DFT results

Compound & Symmetry & System & Theory & Remark & Result & experiment \\
\hline
RuPt & P-3m1, No. 164 & - & MS-B86bl & - & calculated bandgap energy 0.00 eV & - \\
ordered Cs0.5K0.5Br & Fm-3m, No. 225 & - & HSE06+BSE & - & refractive index n at 589 nm with electron-hole interaction 1.905 & - \\
Li2BaSnTe2Se2 & Fmm2, No. 42 & keeping the Li2SrSnTe2Se2 lattice & TM & - & calculated lowest direct bandgap 1.226 eV & - \\
Ti4N3 & Cmmm, No. 65 & - & GFN1-xTB (tight binding) & - & bulk modulus B0 216 GPa & - \\
Mo2TaSi3 & Amm2, No. 38 & - & LDA & - & D(E) averaged from about 0.2 eV below to about 0.2 eV above EF 0.522 states/eV per atom & - \\
calcium hafnate & Cmcm, No. 63 & - & evGW0@r2SCAN & - & calculated bandgap energy 5.33 eV & - \\
ZnCd5O6 & R32, No. 155 & - & OFR2 & doubtful: the cell and its end members may not have kept one structure & mixing energy relative to CdO and ZnO in the P63/mmc structure 20.34 meV per atom & - \\
ordered Sc0.25In0.25Ga0.5N & R-3m, No. 166 & +1.2% biaxial strain parallel to (0001) & PET-OMAD-S (machine-learned potential) & - & energy relative to the unstrained structure 4.364 meV per atom; avg. in-plane stress (+ = tension) 5.349 GPa & - \\
orthorhombic barium titanate & - & sheared by +0.75% between the [001] and [010] axes & r2SCAN & - & lowest optical-branch frequency at the BZ center (negative for an imaginary mode) -70.76 cm^-1; one-third of the trace of the high-frequency dielectric tensor 5.295; directionally averaged long-wavelength refractive index 2.301 & unstrained BaTiO3 (orthorhombic, Amm2): refractive index = 2.395 (at 589 nm, least principal value); unstrained BaTiO3 (tetragonal perovskite, P4mm): electronic permittivity = 5.3 (single crystal, ellipsometry) \\
InGaBAs3 & Cm & - & PET-MAD-S 1.6 (machine-learned potential) & - & arithmetic mean of the Voigt and Reuss shear moduli 46.80 GPa; Young's modulus (Voigt–Reuss–Hill average) 116.2 GPa; Poisson's ratio (Hill) 0.242; empirical-model Hv 7.067 GPa; polycrystalline longitudinal elastic wave velocity vl 4.970 km/s; S-wave velocity of the polycrystalline material 2.899 km/s & - \\
MgYScPt2 & I-4m2, No. 119 & +1.5% biaxial strain parallel to (001) & TM & - & D(E) averaged from about 0.2 eV below to about 0.2 eV above EF 0.726 states/eV per atom; energy relative to the unstrained structure 3.382 meV per atom; avg. in-plane stress (+ = tension) 1.789 GPa & - \\
delafossite silver gallium oxide & R-3m, No. 166 & under uniaxial strain of -3% in the [0001] direction & r2SCAN & - & energy relative to the unstrained structure 14.55 meV per atom; uniaxial stress σ (positive in tension) -12.99 GPa & - \\
ordered In0.2Al0.8P & R3m, No. 160 & +0.5% biaxial strain parallel to (0001) & PBEsol & - & calculated lowest direct bandgap 1.916 eV & - \\
MnCo5Pd2 & I4/mmm, No. 139 & - & AM05 & - & D(E) averaged from about 0.2 eV below to about 0.2 eV above EF 1.121 states/eV per atom; DOS spin polarization near EF -63.56 %; largest local spin magnetic moment μ_spin 3.246 μ_B & - \\
YGa2AlN4 & Pm, No. 6 & - & PBEsol & - & atomic volume 12.6 Å³/atom & - \\
Sc2Au3Ag & P4mm, No. 99 & - & optB88-vdW & - & D(E) averaged from about 0.4 eV below to about 0.4 eV above EF 0.369 states/eV per atom & - \\
VFe4Pd & F-43m, No. 216 & - & rev-vdW-DF2 & doubtful & atomic volume 12.0 Å³/atom & - \\
Pb4GeTe5 & I4/mmm & - & optB88-vdW & doubtful & hole effective mass (harmonic mean over directions) 0.100 m₀ & - \\
SnBi4Se7 & P-3m1 & on the lattice of SnBi4S7 & HISS+SOC & - & calculated bandgap energy 0.38 eV & - \\
ordered LiBa0.5Sr0.5As & P-3m1, No. 164 & keeping the Li2BaSrP2 lattice & PBE0 & - & calculated lowest direct bandgap 2.312 eV & - \\
Rh4Pt & I4/m & - & MACE-MPA-0 (machine-learned potential) & - & bulk modulus B0 279 GPa & - \\
Ag8Al & I4/mmm, No. 139 & -3% biaxial strain parallel to (110) & LDA & - & D(E) averaged from about 0.2 eV below to about 0.2 eV above EF 0.282 states/eV per atom & - \\
ordered MgSn0.5Ge0.5O3 & C2/m, No. 12 & - & WC & - & formation energy per atom -2.02 eV/atom & - \\
CaMo2O4 & I4_1/amd, No. 141 & under uniaxial strain of +3.6% in the [100] direction & r2SCAN & - & atomic volume 12.2 Å³/atom & - \\